Computed values

compound  space group  case  measured  theory  remark  result
CoPtSi  F-43m  -  -  PBE  -  heat of formation -0.12 eV/atom
In2Cd3Pt3  Pmm2  -  -  PBEsol  -  volume 17.9 Å³/atom
SnSi6Ge7  C2  -  -  PET-OMAD-S (machine-learned potential)  -  volume 22.1 Å³/atom
Al7InN8  Cm  -  -  PBEsol  -  volume 11.0 Å³/atom
In2HgAs2Br2  C2  -  -  PBE  without LO-TO splitting  top zone-centre optical mode 233 cm-1
rock-salt CsCl  Fm-3m  +0.5% uniaxial strain along [111]  -  PBE  -  strain energy per atom 0.045 meV/atom; uniaxial stress (tension positive) 0.067 GPa
MoReS2Se2  -  sheet, +3% uniaxial strain in its plane, at right angles to a shortest lattice vector  -  PBEsol  -  D(E) averaged from about 0.2 eV below to about 0.2 eV above EF 0.468 states/eV per atom; strain energy per atom 6.607 meV/atom; σ2D (uniaxial, tensile positive) 2.427 N/m
ZrGeSiO6  P2  -  -  LDA  -  calculated direct band gap 4.340 eV
Ti2TaNbN4  R3m  -  -  r2SCAN  -  D(E) averaged from about 0.2 eV below to about 0.2 eV above EF 0.423 states/eV per atom
scandium(III) oxide (Sc2O3)  R-3c  under uniaxial strain of +2% in the [0001] direction, other dimensions fixed  unstrained Sc2O3 (Ia-3): band gap 6.3 eV  HSE06  -  calculated direct band gap 6.150 eV
PdCs2I6  I4/mmm  -0.5% (001) biaxial strain  -  PBEsol  -  volume 38.8 Å³/atom
YbGePBr  R3m  -  -  rev-vdW-DF2  -  volume 24.9 Å³/atom
SiSe2  C2  -  -  r2SCAN  -  direction-averaged hole mass mh (harmonic mean) 1.183 m₀
stannite HgCu2SiTe4  -  -  -  RPBE  doubtful: it includes the strain energy of another functional's geometry  heat of formation -0.06 eV/atom
ZrHfC2O8  I-4m2  under 1.5 GPa pressure  -  vdW-DF-cx  -  direction-averaged hole mass mh (harmonic mean) 2.078 m₀
Sb2RhCoO6  P4mm  -  -  LDA  -  heat of formation -1.17 eV/atom